Compound & Symmetry & System & experiment & Method & Remark & Result \\
\hline
ScCuPb & P-62m & - & - & DFT-PBEsol & - & volume 19 Å³ per atom \\
Nb2GaC MAX phase & P63/mmc & (11-20) surface, 7.8 Å film & - & PET-MAD-S 1.6 (machine-learned potential) & - & surface energy 2.5 J/m² \\
Sc3RuPt2 & - & (10-10) film, about 12 Å thick ({211} on the underlying cubic axes) & - & DFT-PBEsol & - & lattice constant a 4.556 Å; lattice constant b 5.590 Å; mean distance to the nearest neighbour 2.686 Å; height between the outermost atoms 10.44 Å \\
Hg$_{2}$Ag$_{4}$Ge$_{2}$TeS$_{3}$Se$_{4}$ & No. 1 & - & - & PET-OMat-S+D3(BJ) (machine-learned potential) & - & bulk modulus 45 GPa \\
Ga$_{2}$RuCa & No. 62 & - & - & DFT-r2SCAN & - & energy of formation -0.5 eV per atom \\
Ti$_{2}$Hf$_{3}$C$_{2}$N$_{3}$ & No. 166 & neutral nitrogen vacancy (next to 6 Hf), 40-atom supercell, elemental reference states & - & PET-MAD-S 1.6 (machine-learned potential) & - & defect formation energy 3.4 eV \\
Mn$_{5}$Nb$_{4}$Zr & No. 123 & (110)-oriented surface, 6.5-Å-thick slab & - & DFT (LDA) & - & work function 4.2 eV \\
Al$_{2}$In$_{3}$AsSb$_{4}$ & No. 5 & (100)-oriented surface, 5.0-Å-thick slab & - & DFT-r2SCAN & - & ionization potential 4.9 eV \\
MoNb$_{3}$Ta & No. 2 & (010)-oriented surface, 10.3-Å-thick slab & - & DFT-HSE06 & - & work function 3.7 eV \\
AuPd$_{2}$Fe & No. 123 & manganese on the iron site, 1 out of 8 & - & DFT-r2SCAN & - & density of states within about 0.4 eV of the Fermi level 0.576 states/eV per atom; spin polarisation near the Fermi level -55.01 %; net spin moment of the cell 31.23 μB; largest spin moment on one atom 3.991 μB \\
stannite CdCu$_{2}$GeTe$_{4}$ & - & - & - & DFT-r2SCAN & - & theoretical widest gap near the Fermi level 0.372 eV; theoretical gap between filled and empty levels 0.153 eV \\
Pt$_{6}$Y$_{2}$Si & No. 166 & - & - & AM05 & - & density of states within about 0.4 eV of the Fermi level 0.344 states/eV per atom \\
ordered K$_{0.8}$Na$_{0.2}$At & No. 166 & - & - & DFT-PBEsol & - & bulk modulus 12 GPa \\
C3N2H4I & C2/m & - & - & r2SCAN+D3(BJ) & - & mean electron mass 1.85 electron masses \\
HfScGe$_{4}$ & No. 38 & (110)-oriented surface, 8.0-Å-thick slab & - & vdW-DF3-opt2 & - & work function 4.4 eV \\
TiMoAl4 & Imma & - & - & HSE12 & - & theoretical band gap 0.0 eV \\
CaScTaIr$_2$ & I$\bar{4}$m2 & (100)-oriented surface, slab thickness = 6.5 Å & - & optB88-vdW & - & work function 4.0 eV \\
BaIrPtS5O & P1 & - & - & DFT (LDA) & - & density of states within about 0.4 eV of the Fermi level 0.622 states/eV per atom; spin polarisation near the Fermi level -2.16 %; largest spin moment on one atom 0.119 μB \\
SnPd$_{6}$Cr & No. 123 & neutral palladium-on-chromium antisite defect, 32-atom supercell, elemental reference states & - & MACE-MPA-0 (machine-learned potential) & - & defect formation energy 0.2 eV \\
AlCoLa$_{2}$O$_{6}$ & No. 148 & (11-20)-oriented surface, 5.4-Å-thick slab & - & r2SCAN+rVV10 & - & ionization potential 5.5 eV \\
ordered Ta$_{0.125}$Nb$_{0.875}$ & No. 139 & neutral tantalum-on-niobium antisite defect (site 1 of 3), 32-site supercell & - & r2SCAN+SOC & - & density of states within about 0.4 eV of the Fermi level 1.373 states/eV per atom \\
Ir$_{5}$VNb$_{4}$ & No. 123 & (101)-oriented surface, 11.2-Å-thick slab & - & DFT-PBEsol & - & density of states within about 0.2 eV of the Fermi level 0.884 states/eV per atom \\
Hf2WIrO8 & Cmm2 & neutral Hf vacancy (site 1 of 2), 24-atom cell & - & DFT-HSE06 & doubtful: the run may have ended in a false, metastable or unconverged electronic or spin state & density of states within about 0.4 eV of the Fermi level 0.272 states/eV per atom \\
HfIn$_{2}$Cl$_{2}$Br$_{4}$ & No. 12 & (001)-oriented surface, 17.9-Å-thick slab & - & DFT-r2SCAN & - & surface energy 0.1 J/m² \\
BaSeAs$_{2}$O$_{8}$ & No. 12 & - & - & DFT-PBEsol & - & mean electron mass 0.66 electron masses \\
TiRbSe$_{2}$ & - & (001) film, ≈8-Å-thick layer with the outermost Se substituted by S, indices in the ordered crystal's lattice basis & - & DFT-r2SCAN & - & ionization potential 4.1 eV \\
tavorite-type FeSO$_{4}$F & No. 15 & - & ordered moment 4.32 μB (for Fe, at 2 K, by neutron diffraction) & DFT-HSE06 & not the ground state & theoretical widest gap near the Fermi level 3.408 eV; theoretical gap between filled and empty levels 3.408 eV; largest spin moment on one atom 4.254 μB \\
Cu2ZnI4 & I-42m & (101) surface, 15.9 Å film & - & DFT-HSE06 & - & electron affinity 2.9 eV \\
Au$_{7}$PtTi & No. 44 & - & - & DFT-r2SCAN & - & density 17.43 g/cm³; mean distance to the nearest neighbour 2.757 Å; lattice constant a 3.903 Å; lattice constant b 9.013 Å; lattice constant c 8.785 Å; mean distance from Pt to its 12 nearest neighbours 2.904 Å \\
ScGdO$_{3}$ & No. 11 & (010)-oriented surface, 7.7-Å-thick slab & - & DFT-PBEsol & - & electron affinity 1.8 eV \\
InAuTe$_{2}$ & - & neutral gold vacancy in a sheet, 32-atom supercell, elemental reference states & - & r2SCAN+D3(BJ) & doubtful: it includes the strain energy of another functional's geometry & defect formation energy 0.7 eV \\
PtPdGe & No. 129 & (100)-oriented surface, 7.7-Å-thick slab & - & DFT-PBEsol & - & density of states within about 0.2 eV of the Fermi level 0.424 states/eV per atom \\